Calculated properties

GW (G0W0@PBEsol) gives ordered Sc0.5Ga0.5N [P-4m2] a calculated smallest direct gap of 3.764 eV.
RPBE predicts that Au2S3 [Fdd2] (remark: doubtful: the gap is so narrow that the bands may be crossed or inverted) has a calculated smallest direct gap of 0.141 eV.
r2SCAN meta-GGA predicts that ordered Zr0.5Ti0.5O2 [Pmn21] has a calculated smallest direct gap of 3.784 eV. When Zr0.5Ti0.5O2 (alloy, Pbcn) is measured, the band gap is 3.65 eV (diffuse reflectance at room temperature).
GW (G0W0@PBE) predicts that ZrSnO4 [P-3m1] ((0001) biaxial strain, ε = +0.75%) has a calculated smallest direct gap of 3.514 eV.